{"compound": "NbVO5", "space_group": "Cm", "system": "+4.5% shear, axes [010] and [100]", "method": "r2SCAN", "remark": "doubtful", "hole eff. mass (directional harmonic avg.) [mₑ]": 2.000}
{"compound": "Ti4ZrSe10", "space_group": "P-3m1", "system": "at the lattice parameters of Hf4ZrSe10", "method": "PBE+D3(BJ)", "mean nearest-neighbour distance [angstrom]": 2.620, "average distance from the Ti site to its 6 nearest neighbors [angstrom]": 2.602}
{"compound": "tantalum arsenide", "space_group": "I4_1md", "experiment": "a = 3.438, c = 11.648 Å (tetragonal I4_1md, 300 K, synchrotron powder XRD)", "method": "LDA", "crystallographic density Dx [g/cm³]": 12.63, "mean nearest-neighbour distance [angstrom]": 2.584, "a-axis lattice constant [angstrom]": 3.415, "cell parameter along the c axis [angstrom]": 11.54, "average distance from the Ta site to its 6 nearest neighbors [angstrom]": 2.590}
{"compound": "niobium(V) oxide", "space_group": "P2/m", "system": "under uniaxial strain of -2% in the [010] direction", "experiment": "unstrained Nb2O5 (monoclinic, P2/m): band gap 3.1 eV (powder, diffuse reflectance spectroscopy)", "method": "HSE06@PBE", "calculated band gap [eV]": 3.8}
{"compound": "CaMn2SbBi", "space_group": "P3m1", "system": "under uniaxial strain of +0.8% in the [11-20] direction", "method": "PBEsol", "highest spin magnetic moment among all atomic sites [μ_B]": 3.786}
{"compound": "Al3InN2As2", "space_group": "P3m1", "system": "P3m1 order with 28% unlike pairs", "method": "PBE", "mean atomic volume [Å3/atom]": 18}
{"compound": "GaAlN2", "space_group": "P4/mmm", "method": "PET-OMAD-S (machine-learned potential)", "E − E(Pm ordering) [meV atom⁻¹]": 7.732}
{"compound": "Ge3Sb2S3Te3", "space_group": "Cm", "method": "r2SCAN", "shortest Te–X distance (X in the first shell) [angstrom]": 2.723, "maximum distance from Te to its first-shell neighbors [angstrom]": 3.369}
{"compound": "Mg4S3Te", "space_group": "P3m1", "method": "HSE06", "calculated min. direct gap [eV]": 2.270}
{"compound": "ZrTaAlC", "space_group": "P-3m1", "method": "PBEsol", "electronic DOS in a window of about ±0.2 eV centered on the Fermi energy [states/eV per atom]": 0.331}
{"compound": "Ba3RuTi2O9", "space_group": "P4/mmm", "method": "revPBE", "remark": "doubtful", "magnetization M [μB/atom]": 0.0}
{"compound": "Si3Ge2Sn", "space_group": "P3m1", "system": "(0001)-plane biaxial strain: +2.4%", "method": "WC", "calculated band gap [eV]": 0.0}
{"compound": "CaZrSb2Si2", "space_group": "Imm2", "method": "PBE", "mean atomic volume [Å3/atom]": 24}
{"compound": "CsMn2P2", "space_group": "I4/mmm", "system": "+1.6% biaxial strain in (001), no Poisson relaxation", "method": "MACE-MPA-0 (machine-learned potential)", "total energy per atom referenced to zero strain [meV atom⁻¹]": 4.402, "average in-plane stress (tensile positive) [GPa]": 1.990}
{"compound": "Zr3MoSe4Te4", "space_group": "P3m1", "method": "rev-vdW-DF2", "mean atomic volume [Å3/atom]": 26}
{"compound": "CoCu2Al", "space_group": "R3m", "method": "EAM (force field)", "lowest zone-center optical phonon frequency (negative if imaginary) [1/cm]": 60.38}
{"compound": "ZrTiS4", "space_group": "P-3m1", "system": "+2.4% biaxial strain in (0001), no Poisson relaxation", "method": "PBE+D3(BJ)", "total energy per atom referenced to zero strain [meV atom⁻¹]": 11.01, "average in-plane stress (tensile positive) [GPa]": 3.689}
{"compound": "CrB-type molybdenum monoboride", "method": "PBEsol", "electronic DOS in a window of about ±0.2 eV centered on the Fermi energy [states/eV per atom]": 0.445, "average band velocity magnitude at EF [10⁵ m/s]": 5.796, "direction-averaged Drude plasma frequency [eV]": 6.795, "orientation-averaged ρλ product [10⁻¹⁶ Ω m²]": 7.089}
{"compound": "B2 CoTi", "experiment": "formation enthalpy -82.6 kJ/mol (298 K, direct synthesis calorimetry)", "method": "revTPSS", "E_form [eV/atom]": -0.4}
{"compound": "Ca2ZrTiO6", "space_group": "P4/mmm", "method": "SevenNet-l3i5 (machine-learned potential)", "remark": "without LO-TO splitting", "highest Γ-point phonon frequency [1/cm]": 833}
{"compound": "weberite-type Y3TaO7", "space_group": "C222_1", "system": "(001)-plane biaxial strain: +3%", "method": "revTPSS", "hole eff. mass (directional harmonic avg.) [mₑ]": 1.808}
{"compound": "YGaAlN3", "space_group": "P3m1", "method": "r2SCAN", "conduction-band effective mass [mₑ]": 0.21}
{"compound": "HfVSi8C10", "space_group": "Cm", "method": "PET-OMat-S (machine-learned potential)", "polycrystalline shear modulus in the Voigt-Reuss-Hill approximation [GPa]": 114.7, "E_VRH [GPa]": 287.1}
{"compound": "Ni2GeSi", "space_group": "Pmc2_1", "system": "(001)-plane biaxial strain: +1.2%", "method": "LDA", "calculated band gap [eV]": 0.0}